Calculated properties

r2SCAN+U gives CoMoO(PO4) [Pnnm] a volume of 12.8 Å³ per atom.
GGA-PBE predicts that LiCu3HfSe4 (lithium copper hafnium selenide) [P-43m] has a volume of 22.2 Å³ per atom.
GGA-PBE gives LaPt4B [P6/mmm] a volume of 17.0 Å³ per atom.
rev-vdW-DF2 predicts that NaTi2Cl6 (sodium titanium chloride) [P-31m] has a volume of 22.4 Å³ per atom.
r²SCAN gives NaSrSe2 (sodium strontium selenide) [R-3m] (spin polarization neglected) a volume of 28.4 Å³ per atom.
HSEsol predicts that Y2GeCl2 [Pmmn] has a volume of 26.5 Å³ per atom.
r²SCAN predicts that ScAl3N4 [Pm] has a volume of 11.3 Å³ per atom.
r2SCAN+D4 gives SbScSe3 [R3m] a volume of 25.6 Å³ per atom.
r2SCAN+rVV10 gives Li3ZnInSi2 (lithium zinc indium silicide) [P63mc] a volume of 17.6 Å³ per atom.
r2SCAN+U predicts that FFeNaO4P [C2/c] has a volume of 11.3 Å³ per atom. As measured, FFeNaO4P (Pbcn) has a volume of 12.87 Å³/atom (293 K, diffraction).
r²SCAN gives Mn2CoP2 (manganese cobalt phosphide) [P42/nmc] a volume of 13.5 Å³ per atom.
r2SCAN+rVV10 gives NiMn2TiO6 (nickel manganese titanium oxide) [R3] a volume of 9.9 Å³ per atom.